Simulation summary

When In₂NbO₈V (Amm2) (superlattice with a 1 + 1 repeat) is calculated with r2SCAN meta-GGA, the effective mass of electrons is 2.68 mₑ.

When AgRhZr₄ (Cmmm) is calculated with PET-OMAD-S (machine-learned potential), the mean atomic volume is 19.5 Å³ per atom.

We ran N12 on TaNb3Co2Ni2 (I4mm) (1 + 1 superlattice) (remark: doubtful: it includes the strain energy of another functional's geometry) and found that its formation energy is -0.15 eV/atom.

When Zr2Ta2SeSTe6 (P3m1) (1 + 1 superlattice) is calculated with rev-vdW-DF2, the mean atomic volume is 26.7 Å³ per atom.

When LuScSe₂ (P-6m2) (superlattice with a 2 + 2 repeat) is calculated with r2SCAN meta-GGA, the N(E) within ~0.4 eV of EF is 0.431 states/eV per atom.

When S₂Se₂VZn₂ (P-4) (superlattice with a 2 + 2 repeat) is calculated with HSE06 hybrid DFT, the maximum spin magnetic moment on a single atom is 1.195 μ_B.

We ran M06 on InGaSe3 (R3m) and found that its calculated bandgap is 1.79 eV.

We ran HISS on a 2D sheet of germanium monophosphide (GeP) (2L, parallel, top-layer P over bottom-layer Ge) and found that its calculated bandgap is 1.58 eV.

When Al₂InPSb₂ (Imm2) is calculated with DFT (PBEsol), the calculated bandgap is 0.87 eV.

We ran BEEF-vdW on Cu₂NbNi₂Ti (P-3m1) and found that its mean atomic volume is 13.4 Å³ per atom.

When Co₂CuPdPtSi (P-4m2) (superlattice with a 2 + 2 repeat) is calculated with r2SCAN meta-GGA, the magnetic moment is 0.50 μB per atom.

When FeMnP₄W₂ (P-3m1) (superlattice with a 1 + 1 repeat) is calculated with PBEsol+SOC, the N(E) within ~0.4 eV of EF is 0.608 states/eV per atom, the maximum spin magnetic moment on a single atom is 1.645 μ_B and the largest magnitude of the atomic orbital moment μL is 0.025 μ_B.

When Cr₂Se₂Te₂Ti (P2₁/m) (superlattice with a 2 + 2 repeat) is calculated with r2SCAN meta-GGA, the formation energy is -0.79 eV/atom.

We ran PET-MAD-S 1.6 (machine-learned potential) on BeCu₂S₂Se₂Si (Amm2) (superlattice with a 1 + 1 repeat) and found that its G_VRH is 34.84 GPa, its Hill-averaged Young's modulus is 90.31 GPa, its frequency of the highest optical mode at Γ in the computed cell is 556.8 1/cm, its Hill-averaged Poisson ratio is 0.296, its isotropic aggregate VP is 5.216 km/s and its polycrystalline shear wave velocity is 2.808 km/s.

We ran HSE06 hybrid DFT on post-perovskite calcium iridate (remark: doubtful) and found that its DOS spin polarization near EF is -93.41 %.

When As₄MnRu (P2/m) is calculated with r2SCAN meta-GGA, the lattice parameter a is 5.360 Å, the b-axis lattice constant is 3.084 Å, the length of lattice vector c is 6.195 Å, the ρ_calc is 7.389 g/cc, the mean distance to the closest neighbouring atom is 2.456 Å and the cell angle beta (conventional cell) is 90.48 degrees.

We ran DFT-LDA on a sheet of SnAsSe3 and found that its calculated bandgap is 0.00 eV.

When BaPbS₆Ti₂ (P4/mmm) (superlattice with a 1 + 1 repeat) is calculated with DFT (PBEsol), the bulk modulus B0 is 85 GPa.

Experiment gives Ag3Sn (Pmmn) a volume of 18.49 Å³/atom (diffraction). We ran PET-OMat-S (machine-learned potential) on orthorhombic Ag₃Sn and found that its mean atomic volume is 19.5 Å³ per atom.

When LuY (P-3m1) (superlattice with a 2 + 2 repeat) is calculated with SevenNet-0 (machine-learned potential) (remark: doubtful: it relaxed to a cell whose proportions differ from the given one's by over 8%), the formation energy is 0.00 eV/atom.

When AsGeSe (C2/m) is calculated with rev-vdW-DF2, the formation energy is -0.09 eV/atom.

We ran HSE06 hybrid DFT on Mo₂Ni₃Pt₃ (R-3m) (superlattice with a 2 + 2 repeat) (remark: doubtful: it includes the strain energy of another functional's geometry) and found that its formation energy is 0.10 eV/atom.

When CuAgIn2Te4 (Pm) (1 + 1 superlattice) is calculated with r²SCAN+rVV10, the calculated bandgap is 0.00 eV.

We ran DFT (PBEsol) on Al₂Hf₃Ti₃ (P2₁/m) (superlattice with a 2 + 2 repeat) and found that its mean atomic volume is 18.1 Å³ per atom.